First-principles data

compound	space group	system	theory	volume [Å³/atom]	experiment
Cu₂Al₃	P-3m1, no. 164	uniaxial strain ε = +2.4% along [1-100]	EAM (force field)	13.8	-
V₆CSb	R-3, no. 148	-	HISS	12.8	-
AgGa	Pm-3m, no. 221	-	rSCAN	17.2	volume = 15.94 Å³/atom (diffraction)
Pt₁₀SnPb	Pmmm, no. 47	-	PET-MAD-S 1.6 (machine-learned potential)	16.3	-
GdSbO₄	P2/c, no. 13	-	HSE12s	12.8	-
HfV₈Mo₂W	P3m1, no. 156	10 GPa	MACE-MPA-0 (machine-learned potential)	14.0	-
Ti₄MnPd₃	P4/mmm, no. 123	-	MACE-MPA-0 (machine-learned potential)	15.0	-
cubic Laves phase HfCo₂	-	-	PET-OMat-S (machine-learned potential)	13.5	volume = 13.68 Å³/atom (diffraction)
La₃SnN₂	I4/mmm, no. 139	-	r²SCAN	24.6	-
ZrCo₂Sb₂	P-3m1, no. 164	-	AM05	17.7	-
Mo₃Al₂C	P4₁32, no. 213	uniaxial strain ε = +0.8% along [111]	PET-MAD-S 1.6 (machine-learned potential)	13.4	-
D022 NbAl₃	I4/mmm, no. 139	-1% (110) biaxial strain	revTPSS	15.4	-
SrSnP₂O₈	C2/m, no. 12	-	SevenNet-l3i5 (machine-learned potential)	13.9	SrSnP2O8 (C2/c): volume = 13.23 Å³/atom (293 K, diffraction)
Au8SF6	R-3	-	GGA-PBEsol	15.8	-
Co₂NiAl	Fm-3m, no. 225	uniaxial strain ε = +0.8% along [111]	GGA-PBEsol	10.9	-
Na₂CN₂	C2/m, no. 12	-	LDA	12.1	-